[HSE06] Bi1 Sb2 Sc1 Te6, two-dimensional (2D) nanosheet, +1% equibiaxial in-plane strain: computed band gap = 1.21 eV
[PBEsol] Bi2 O6 Pb1 Zr1 in I-42m, no. 121: average volume per atom = 15.7 Å^3/atom
[PBE] α-Zr in P63/mmc: min. optical phonon freq. at Γ (imag. as negative) = 76.22 cm^-1
[PBEsol] Fe1 Ni6 Pt1 in Pmm2, no. 25, (010) biaxial strain, ε = +2%: cell parameter a = 4.160 Å, b-axis length = 4.954 Å, cell parameter along the c axis = 4.434 Å, density = 10.96 g/cm³, mean nearest-neighbor separation = 2.456 Å, shortest Ni–X distance (X in the first shell) = 2.431 Å
[PBE] CdZnSeTe in R3m: average volume per atom = 29.7 Å^3/atom
[PBEsol] Ga1 O3 Sc1 in R32, no. 155, R32 site ordering, fraction of unlike pairs = 12%: electron effective mass m* = 0.45 m₀
[PBE] Pt2 Rh1 in P-3m1, no. 164, (0001) biaxial strain, ε = +2.25%: electronic density of states near the Fermi level (within about 0.2 eV) = 1.891 states/eV per atom, average band velocity magnitude at EF = 3.524 10⁵ m/s, strain-induced change in total energy = 16.45 meV atom⁻¹, mean biaxial stress (tension positive) = 7.862 GPa
[MACE-MPA-0 (machine-learned potential)] CuSnO2 in I4mm (remark: without LO-TO splitting): highest Γ-point phonon frequency = 466 cm^-1
[PBE] aluminum phosphate tridymite in P63mc, no. 186, biaxially strained by +2.4% in the (0001) plane, cell otherwise fixed: mean biaxial stress (tension positive) = 6.125 GPa
[PBE0] Al1 In3 N6 Sc2 in P31m, no. 157, cell parameters taken from In3AlGa2N6: computed lowest direct band-gap energy E_dir = 3.551 eV
[PBE+D3(BJ)] β-gallium(II) sulfide in P63/mmc, no. 194 (remark: without LO-TO splitting): highest Γ-point phonon frequency = 359 cm^-1 [measured: highest zone-centre phonon = 359 cm⁻¹ (layered hexagonal, Raman spectroscopy)]
[rigid-ion Morse (force field)] barium zincate in P3m1, no. 156, under an applied pressure of 0.5 GPa (remark: doubtful: it relaxed to a cell whose proportions differ from the given one's by over 8%): average volume per atom = 18.0 Å^3/atom [measured: BaZnO2 (P3121) at ambient pressure: volume = 16.84 Å³/atom (diffraction)]
[GFN1-xTB (tight binding)] zinc-blende AlP in F-43m, +0.8% uniaxial strain along [110]: strain-induced change in total energy = 0.422 meV atom⁻¹, uniaxial stress (+ tensile, − compressive) = 0.760 GPa
[PET-OMat-S (machine-learned potential)] Mo2 Pt6 W1 in C2/m, no. 12: average volume per atom = 15.4 Å^3/atom
[PBEsol] Ti2SiGe in Pmmm: average volume per atom = 14.9 Å^3/atom
[r²SCAN] Cr2 Se1 Te1 in P4mm, no. 99, cell parameters taken from Mn2SeTe: net magnetization = 0.17 μB per atom
[HSE06] In1 O3 Sc1 in R-3, no. 148, (0001) biaxial strain, ε = +0.5%: computed lowest direct band-gap energy E_dir = 4.562 eV
[PBEsol] GeMnO3 ilmenite (remark: not the ground state): net magnetization = 1.00 μB per atom
[PW91] Co1 Mn1 Ni6 in P4/mmm, no. 123: net magnetization = 1.09 μB per atom
[PBEsol] beryllium in P63/mmc, no. 194, under an applied pressure of 16 GPa: electronic density of states near the Fermi level (within about 0.2 eV) = 0.054 states/eV per atom, directionally averaged bare plasma frequency = 5.912 eV, unscreened plasma energy in the basal plane = 6.343 eV, c-axis unscreened plasma energy = 4.939 eV, bulk resistivity × MFP, directional mean = 18.21 10⁻¹⁶ Ω m², product of resistivity and electron mean free path in the ab plane = 16.14 10⁻¹⁶ Ω m²
[PBE] As1 P1 Sn1 Zn1 in I212121, no. 24, (001) biaxial strain, ε = +2%: cell parameter a = 5.916 Å, b-axis length = 5.946 Å, cell parameter along the c axis = 11.48 Å, density = 4.772 g/cm³, mean nearest-neighbor separation = 2.489 Å, shortest As–X distance (X in the first shell) = 2.512 Å
[LDA] Ga4 S1 Se2 Te1 in P3m1, no. 156, (0001) biaxial strain, ε = -3.6% (remark: doubtful: the gap is so narrow that the bands may be crossed or inverted): computed band gap = 0.13 eV
[PBE] Cd2ZnS3 in Imm2 (remark: doubtful): ε∞ (isotropic average) = 6.162, n_avg (long-wavelength limit, mean over directions) = 2.482
[LDA] KLaZr2O6 in Pmm2: computed lowest direct band-gap energy E_dir = 3.339 eV